Simulation summary

| crystal | space group | system | method | cell volume per atom [Å^3/atom] | experiment |
|---|---|---|---|---|---|
| K2PtCl4 | P4/mmm | - | PBE | 31 | volume 29.23 Å³/atom (diffraction) |
| α-Zr | P63/mmc | (10-10) in-plane biaxial strain of -3% | PET-OMat-S (machine-learned potential) | 23 | unstrained Zr (P63/mmc): volume 23.28 Å³/atom (diffraction) |
| B3Sb2As | Imm2 | - | r2SCAN | 17 | - |
| ordered InSb0.625As0.375 | Pm | - | PBE | 34 | - |
| antifluorite SnMg2 | Fm-3m | - | r2SCAN | 26 | volume 25.80 Å³/atom (diffraction) |
| IrHfSi | P-62m | - | PET-OMat-S (machine-learned potential) | 16 | - |
| hexagonal WC | - | (0001) in-plane biaxial strain of +1.5% | PBEsol | 11 | unstrained WC (P-6m2): volume 10.38 Å³/atom (300 K, diffraction) |
| ordered Na0.5Li0.5TaO3 | R3 | - | PBE | 12 | - |
| Ba2ZnReO6 | Fm-3m | - | SevenNet-l3i5 (machine-learned potential) | 14 | - |
| zinc-blende ZnS | F-43m | - | PBE+D3(BJ) | 19 | volume 19.78 Å³/atom (diffraction) |
| AlZnScO4 | R3m | (0001) in-plane biaxial strain of -2% | rigid-ion Morse (force field) | 10 | - |
| trigonal Te | P3121 | - | r2SCAN | 36 | volume 33.77 Å³/atom (diffraction) |